Simulation summary

compound  space group  case  functional  result  experimental value
silicon carbide  P3m1, No. 156  phosphorus dopant on a silicon site (P_Si) (site 4 of 5), 20% P-doped  GFN1-xTB (tight binding)  calculated largest E_g near the Fermi energy 2.081 eV; calculated energy gap between occupied and unoccupied states 0.000 eV  undoped SiC (4H polytype, P63mc): band gap = 3.26 eV
Ti2MoWC2N2  Pm, No. 6  -  DFT-r2SCAN  electronic density of states near the Fermi level (within about 0.4 eV) 0.174 states/eV per atom; spin polarization near the Fermi level -2.47 %; largest atomic spin magnetic moment 0.751 Bohr magnetons  -
hcp yttrium  P63/mmc, No. 194  (0001) slab, 11.1-Å-thick slab  WC  electronic density of states near the Fermi level (within about 0.2 eV) 2.438 states/eV per atom  -
PbSn3O8  Cmmm, No. 65  -  DFT-PBEsol  lattice constant a 6.810 Å; cell parameter along the b axis 6.830 Å; cell parameter along the c axis 6.521 Å; mass per unit volume 7.570 g/cm³; average nearest-neighbor distance ⟨d_NN⟩ 2.077 Å; minimum interatomic distance 2.063 Å  -